Calculated properties

When Bi3AlO6 in R3 is calculated with PBE0@PBE, the theoretical E_gap is 4.18 eV. We ran GW (G₀W₀@PBE) on In2YAlN4 in Cm and found that its theoretical E_gap is 1.31 eV. When BAlAsSb in R3m is calculated with PBEsol, the theoretical E_gap is 0.60 eV. We ran PBE on ordered Si0.5Ge0.25Sn0.25 in Pmma (+1.6% uniaxial strain along [100], other dimensions held) and found that its theoretical E_gap is 0.00 eV. When Sn3Zr3N8 in Imm2 is calculated with SCAN, the theoretical E_gap is 1.39 eV. We ran HSE06 on Cd2SeTe in P3m1 and found that its theoretical E_gap is 0.70 eV. When Li2MgSnGe2 in R3m (+1.6% biaxial strain in the (0001) plane) is calculated with optB88-vdW, the theoretical E_gap is 0.00 eV. When Mg2LaNbO6 in C2/m is calculated with HSE06@PBE, the theoretical E_gap is 4.66 eV. We ran HSE06 on ordered ZnS0.5Se0.5 in P3m1 and found that its theoretical E_gap is 2.53 eV. We ran PBE on an isolated sheet of iron(II) selenide (-0.8% biaxial strain in its plane) (remark: doubtful) and found that its theoretical E_gap is 0.00 eV. Experiment gives ScCuO2 (phase not stated) a band gap of 3.5 eV. When 2H-ScCuO2 in P63/mmc is calculated with PBEsol, the theoretical E_gap is 2.33 eV. We ran PBE on Ge3Sn3N8 in P-6 and found that its theoretical E_gap is 0.80 eV. Experiment gives BN (P63/mmc) a band gap of 6.0 eV (hexagonal (α-BN), approximate). When h-boron nitride in P63/mmc is calculated with GW (G₀W₀@PBE), the theoretical E_gap is 4.92 eV. When unstrained BaS (Fm-3m) is measured, the optical gap is 3.88 eV (at an unstated temperature). We ran GW (G₀W₀@LDA) on rock-salt BaS in Fm-3m (-1% uniaxial strain along [110]) and found that its theoretical E_gap is 3.47 eV. As measured, Sr2VO4 (I4/mmm) has a band gap of 0.2 eV (film, optical conductivity). We ran WC on K2NiF4-type Sr2VO4 and found that its theoretical E_gap is 0.00 eV. When Si2GeN4 in P21/m (+2% uniaxial strain along [100], other dimensions held) is calculated with HSE06@PBE, the theoretical E_gap is 5.23 eV. Measurements on unstrained BP (F-43m) find a band gap of 2.0 eV (300 K). We ran rSCAN on zinc-blende BP in F-43m (-1.2% biaxial strain in the (110) plane) and found that its theoretical E_gap is 1.24 eV. When MgZnSn2O6 in R3 is calculated with HSE06, the theoretical E_gap is 3.77 eV. We ran PBE on an isolated sheet of ordered SnTe0.5S0.5Se (+1.5% biaxial strain in its plane) and found that its theoretical E_gap is 0.00 eV. When Sc2YAlO6 in R3 (on the lattice of Sc2InAlO6) is calculated with PBE, the theoretical E_gap is 4.44 eV. We ran HSE06 on In3O4 in Fd-3m and found that its theoretical E_gap is 0.00 eV. We ran HSE06 on LaPbAlTiO6 in P4/nmm and found that its theoretical E_gap is 2.77 eV. We ran LDA on Hf2W2NbN5 in Cm and found that its theoretical E_gap is 0.00 eV. We ran HSE06@PBE on yttrium orthoaluminate in R-3 and found that its theoretical E_gap is 6.63 eV. When LiAgCl2 in R-3m (-3% uniaxial strain along [0001], other dimensions held) is calculated with r2SCAN+rVV10, the theoretical E_gap is 3.13 eV. Experimentally, GeTe (amorphous) has an optical gap of 0.7 eV (298 K, Tauc extrapolation, optical absorption). We ran PBEsol on cubic germanium telluride in Fm-3m and found that its theoretical E_gap is 0.27 eV. When unstrained Pt (Fm-3m) is measured, the band gap is 0 eV (a metal, no gap). We ran PBE on Pt in Fm-3m (+1.6% biaxial strain in the (001) plane) and found that its theoretical E_gap is 0.00 eV. We ran HSE06@PBE on BiAl3O6 in Cm and found that its theoretical E_gap is 2.56 eV. We ran PBEsol+U on Hf2TiGeO8 in Cm and found that its theoretical E_gap is 3.23 eV. When unstrained Cd (P63/mmc) is measured, the band gap is 0 eV (a metal, no gap). When hcp cadmium in P63/mmc (-1% biaxial strain in the (0001) plane) is calculated with PBE, the theoretical E_gap is 0.00 eV. We ran PBEsol on BaPbTi2O6 in Fm-3m and found that its theoretical E_gap is 1.85 eV. We ran PBE on Fe2Co4InSi in R-3m (+1% biaxial strain in the (0001) plane) and found that its theoretical E_gap is 0.00 eV.